Simulation summary

* Ni$_4$ScAs$_2$ (P4$_2$/mnm, no. 136): optPBE-vdW DOS near E$_F$ (about ±0.4 eV) 0.785 states/eV per atom
* Al$_4$CuAg (C2/m, no. 12): GGA-PBEsol frequency of the lowest Γ-point optical mode (negative values denote imaginary frequencies) 73.11 1/cm
* Ti4IrAl5 (P4/mmm): r²SCAN DOS near E$_F$ (about ±0.2 eV) 0.749 states/eV per atom
* PtPd$_2$W (I4/mmm, no. 139), +4.5% biaxial strain in the (001) plane: EAM (force field) energy difference ΔE with respect to the unstrained lattice 17.22 meV/atom, average in-plane stress (tensile positive) 2.894 GPa
* Cu$_2$K$_4$AsSb (Amm2, no. 38), -1% uniaxial strain along [100]: revTPSS average electron effective mass 0.38 m0
* Ni$_5$Zn (Cmmm, no. 65), -1.5% uniaxial strain along [100]: HSE (remark: doubtful: the cells may be in different spin or electronic states, so their differences needn't come from the stated change) DOS near E$_F$ (about ±0.2 eV) 0.329 states/eV per atom, spin polarisation of the electronic states near the Fermi level -42.13 %, largest single-site spin moment (m$_{max}$) 0.834 μ_B
* RbSbV2O6 (I-42m): GGA-PBEsol DOS near E$_F$ (about ±0.2 eV) 0.421 states/eV per atom, spin polarisation of the electronic states near the Fermi level -1.39 %, largest single-site spin moment (m$_{max}$) 0.246 μ_B
* tetragonal Cu$_3$AsS$_4$: HSE calculated lowest direct band-gap energy E$_{dir}$ 0.940 eV [experiment: band gap = 1.2 eV]
* Ni$_2$FeCa$_4$C$_5$ (C2/m, no. 12), +3% biaxial strain in the (001) plane: HSE (remark: not the ground state; doubtful) energy difference ΔE with respect to the unstrained lattice 9.876 meV/atom, average in-plane stress (tensile positive) 3.039 GPa
* ZrAl$_2$BaO$_6$ (P2$_1$/c, no. 14), -2.4% biaxial strain in the (001) plane: GGA-PBEsol directionally averaged hole effective mass (harmonic mean) 1.380 m0, energy difference ΔE with respect to the unstrained lattice 9.155 meV/atom, average in-plane stress (tensile positive) -4.381 GPa
* GaInLi$_2$Se$_2$Te$_2$ (Aem2, no. 39): PET-OMAD-S+D3(BJ) (machine-learned potential) bulk modulus B$_0$ 31 GPa
* PdRh$_6$Fe (Pmm2, no. 25): HSE (remark: not the ground state) calculated E$_g$ 0.0 eV
* SrMnZnP (P4/nmm): HSE magnetic moment 1.2 μ_B/atom
* Ir$_5$Nb$_2$Ta$_2$ (Immm, no. 71): PET-OMat-S (machine-learned potential) mean atomic volume 16 Å³/atom
* MnPtCo$_2$ (Pmmm, no. 47): PBEsol+SOC (remark: not the ground state) DOS near E$_F$ (about ±0.2 eV) 1.610 states/eV per atom, largest single-site spin moment (m$_{max}$) 1.467 μ_B, largest single-atom μ$_{orb}$ (magnitude) 0.041 μ_B
* ZrSe$_3$, two-dimensional structure, +1.2% biaxial strain in its plane: LDA calculated lowest direct band-gap energy E$_{dir}$ 0.509 eV
* FeB (Cmcm, no. 63), +1.5% uniaxial strain along [010], other dimensions held: r²SCAN-L DOS near E$_F$ (about ±0.2 eV) 0.699 states/eV per atom, mean carrier speed at the Fermi energy 3.033 10⁵ m/s, spin polarisation of the electronic states near the Fermi level -43.18 %, largest single-site spin moment (m$_{max}$) 1.556 μ_B [experiment: unstrained FeB (Pnma): ordered moment = 1.1 μB (for Fe, 4 K, magnetisation)]
* C4H12I4N2 (P-1), at 3 GPa: GLLB-SC calculated E$_g$ 3.0 eV
* FeLaMg$_2$Ba (P4/mmm, no. 123), P4/mmm order: r²SCAN mean atomic volume 28 Å³/atom
* COS (R3m), at 1 GPa: TASK calculated lowest direct band-gap energy E$_{dir}$ 5.900 eV
* BiTiZr$_2$ (Cmcm, no. 63), -0.75% uniaxial strain along [001]: GGA-PBEsol longest Zr–X distance (X = first-shell neighbor) 3.410 Å, avg. transverse strain ε$_T$ 0.336 %
* USbBi (P4/nmm, no. 129), +3.6% biaxial strain in the (100) plane: r²SCAN+SOC magnetic moment 0.7 μ_B/atom
* ordered Hf$_{0.5}$Ti$_{0.5}$Ag$_5$ (I4/mmm, no. 139): HSE mean atomic volume 18 Å³/atom
* Cu$_4$Ag$_3$Co (P2/m, no. 10): LDA calculated E$_g$ 0.0 eV